Simulation summary

## ZrFeRhGa (F-43m)
PET-OMAD-S (machine-learned potential) results
remark: without LO-TO splitting
highest Γ-point phonon frequency: 224 cm⁻¹

## rhombohedral Sb3Se2 (#166), -2.4% biaxial strain in the (0001) plane
SevenNet-l3i5 (machine-learned potential) results
remark: without LO-TO splitting
highest Γ-point phonon frequency: 166 cm⁻¹

## hexagonal KLaS2 (#194)
BEEF-vdW results
remark: without LO-TO splitting
highest Γ-point phonon frequency: 265 cm⁻¹

## Ag2SiS2Te (Imm2)
PET-OMat-S (machine-learned potential) results
remark: without LO-TO splitting
highest Γ-point phonon frequency: 523 cm⁻¹

## hafnon (HfSiO4), +1% biaxial strain in the (100) plane
DFT (r2SCAN) results
remark: without LO-TO splitting
highest Γ-point phonon frequency: 1004 cm⁻¹
experimental value: unstrained HfSiO4 (I41/amd): highest zone-centre phonon 1022 cm⁻¹ (powder, Raman spectroscopy)

## rhombohedral AgNO3 (#167), +4.5% shear strain between [0001] and [11-20]
DFT (r2SCAN) results
remark: without LO-TO splitting
highest Γ-point phonon frequency: 1336 cm⁻¹

## cubic TiFeIrIn (#216)
hybrid DFT (HSE06) results
remark: without LO-TO splitting
highest Γ-point phonon frequency: 252 cm⁻¹

## Ba2IrZnN (P4/mmm), +2% uniaxial strain along [110], other dimensions held
hybrid DFT (HSE06) results
remark: without LO-TO splitting
highest Γ-point phonon frequency: 789 cm⁻¹

## TiSTe (C2/m)
rVV10 results
remark: without LO-TO splitting
highest Γ-point phonon frequency: 340 cm⁻¹

## monoclinic Sr2N2Cl (#15)
hybrid DFT (HSE06) results
remark: without LO-TO splitting
highest Γ-point phonon frequency: 1316 cm⁻¹

## Pt7Ni (Fm-3m)
DFT (r2SCAN) results
remark: without LO-TO splitting
highest Γ-point phonon frequency: 205 cm⁻¹

## monoclinic I2Br (#5)
MACE-MPA-0+D3(BJ) (machine-learned potential) results
remark: without LO-TO splitting
highest Γ-point phonon frequency: 176 cm⁻¹

## rhombohedral Ba2ZnAl (#160)
hybrid DFT (HSE06) results
remark: without LO-TO splitting
highest Γ-point phonon frequency: 187 cm⁻¹

## LiVCoAl (F-43m), -1.2% biaxial strain in the (001) plane
vdW-DF-cx results
remark: without LO-TO splitting
highest Γ-point phonon frequency: 516 cm⁻¹

## BaPtAlSn2 (Imm2), on the lattice of BaPtInSn2
MACE-MPA-0 (machine-learned potential) results
remark: without LO-TO splitting
highest Γ-point phonon frequency: 166 cm⁻¹

## Ti3Si4C7 (R3m), +2% biaxial strain in the (10-10) plane, other dimensions held
DFT (r2SCAN) results
remark: without LO-TO splitting
highest Γ-point phonon frequency: 826 cm⁻¹